Calculated properties

When La2NiSnO6 [P4/mmm] is calculated with LDA, the net magnetization is 0.06 μB/atom.

When Ru5NiCu4 [P3m1] is calculated with v2-sregTM, the net magnetization is 0.12 μB/atom.

We ran LDA on CeRu2As2 [I4/mmm] and found that its net magnetization is 0.05 μB/atom. In experiments on CeRu2As2 (I4/mmm), the saturation moment per atom is 0.234 μB (powder, in a saturating field, along c, 2 K, high-field magnetisation along the easy axis).

When Cr2NiCu [P4/mmm] is calculated with EV93, the net magnetization is 0.00 μB/atom.

We ran PBEsol+SOC on Co3Ga [Pm-3m] and found that its net magnetization is 0.98 μB/atom.

When FeCoNi6B4 [Amm2] (at 8 GPa) is calculated with PBEsol, the net magnetization is 0.19 μB/atom.

We ran PBEsol on Ru3CoCu6Al2 [Cm] and found that its net magnetization is 0.17 μB/atom.

We ran PBEsol on AgCeCu2 [P63/mmc] and found that its net magnetization is 0.14 μB/atom.

We ran r2SCAN on Cs2MnF5 [P4/mmm] (remark: not the ground state) and found that its net magnetization is 0.50 μB/atom.

When TaMnSe5 [P21/m] (ferromagnetic) is calculated with LDA, the net magnetization is 0.51 μB/atom.

When Sr2CrNbO6 [C2/m] (ferromagnetic) is calculated with HSE06, the net magnetization is 0.30 μB/atom.

We ran HLE17 on MgZnPbMnO6 [R3] and found that its net magnetization is 0.30 μB/atom.

We ran SOGGA11 on TiNiCo2 [P4/mmm] and found that its net magnetization is 0.32 μB/atom.

We ran r2SCAN on Co5Ni3 [Cmmm] (ε_[100] = +2.25%, uniaxial) and found that its net magnetization is 1.40 μB/atom.

When NbMoNi2Co4 [Cmmm] is calculated with r2SCAN, the net magnetization is 0.13 μB/atom.

We ran PBEsol on Nb6MoCo5 [Immm] and found that its net magnetization is 0.64 μB/atom.

We ran PBEsol on MgVF5 [C2/c] (at the lattice parameters of MgInF5) and found that its net magnetization is 0.29 μB/atom.

When BaMgMnO4 [I4mm] is calculated with HLE16, the net magnetization is 0.00 μB/atom.

When V2Sn2S3Se5 [P3m1] (ferromagnetic) is calculated with MGGAC, the net magnetization is 0.18 μB/atom.

When FePt2Pd [Pmmm] (at the lattice parameters of FePt2Ni) is calculated with HSE06, the net magnetization is 1.11 μB/atom.

We ran PBEsol on Pb2CoWO6 [C2/m] and found that its net magnetization is 0.30 μB/atom.

When full-Heusler MnCo2Ge ((001) in-plane biaxial strain of -3%) is calculated with PBEsol+SOC, the net magnetization is 1.25 μB/atom. Experiment gives MnCo2Ge (Fm-3m) a net moment of 1.25 μB/atom (at 5 K, by SQUID magnetometry, on a polycrystal).

We ran r2SCAN+SOC on C15 ZrFe2 [Fd-3m] (at the lattice parameters of NpFe2) and found that its net magnetization is 1.08 μB/atom. In experiments on unstrained ZrFe2 (cubic Laves, Fd-3m), the saturation moment per atom is 1.04 μB (polycrystal, 4.2 K, saturation magnetization).

We ran HSE06 on ZrTaV2O6 [R3] and found that its net magnetization is 0.50 μB/atom.